First-principles data

| Compound | Space group | System | Theory | Remark | Result | experiment |
|---|---|---|---|---|---|---|
| Pd5Cu2Ga | Pbam | - | r²SCAN | - | shear modulus G 56 GPa; modulus of elasticity 151 GPa | - |
| orthorhombic BaSrAg4Si2S8 | #16 | - | r²SCAN+rVV10 | - | magnetic moment 0.00 μ_B/atom | - |
| cubic Li2RhZn | #216 | - | r²SCAN | - | shear modulus G 33 GPa; modulus of elasticity 88 GPa | - |
| SrMn4(PO4)6 | R-3 | - | HSE06 | - | highest magnetic moment on any atom 2.59 μB; spontaneous magnetization 0.00 T; magnetic energy difference ΔE = E_other − EFM (lowest-energy other order) -6 meV per magnetic atom | - |
| orthorhombic Ni3Ga2Al | #19 | - | r²SCAN | - | density 7.82 g/cc; formation energy with respect to competing phases 16 meV per atom; cohesive energy 4.35 eV/atom; electronic density of states at the Fermi level N(EF) 0.32 per eV per atom | - |
| cubic Sb(SO4)F3 | #198 | (110) slab | HSE06, as a correction to r²SCAN+rVV10 | - | ionization energy (HSE06) 10.95 eV; depth of the HSE06 conduction band edge below the vacuum level at the most stable surface 5.54 eV | - |
| β-Ba2TiO4 | - | - | r²SCAN+U | - | volume per atom 17.8 Å³ per atom | volume = 17.61 Å³/atom (diffraction) |
| triclinic Ca5MgMn11BeP12 | #1 | (001) slab | r²SCAN | may be polar | surface energy γ 1.49 J m⁻² | - |
| alpha-V2O5 | - | - | r²SCAN+U | - | formation energy -2.29 eV/atom | formation enthalpy = -1551 kJ/mol (powder, 298 K, standard enthalpy quoted from the CRC Handbook) |
| NiV2O6 | Pmc21 | - | r²SCAN+U | the magnetic order is undecided | magnetic moment 0.22 μ_B/atom | - |
| monoclinic KSc3Ta2W2O16 | #13 | (100) slab | r²SCAN | - | E_vac − E_VBM (semilocal DFT) 3.57 eV; semilocal EA -0.27 eV | - |
| trigonal VSb2I2 | #164 | - | r²SCAN+D3 | - | formation energy -0.46 eV/atom | - |
| monoclinic HfZr4N | #15 | - | r²SCAN | - | formation energy -0.69 eV/atom | - |
| NaLi10Ca4NbSi4S20 | I-42m | - | r²SCAN+rVV10 | - | volume per atom 19.6 Å³ per atom | - |
| tetragonal SrMgGe | #129 | - | r²SCAN | - | bulk modulus B0 44 GPa | - |
| orthorhombic Pt2AgAu3 | #38 | (100) slab, slab: large | BEEF-vdW, on RPBE's structures | - | BEEF-vdW-computed energy of adsorption for OH 1.01 eV; BEEF-vdW-computed energy of adsorption for OOH 3.92 eV; E_ads(OH) − E_ads(OOH) (BEEF-vdW) -2.90 eV | - |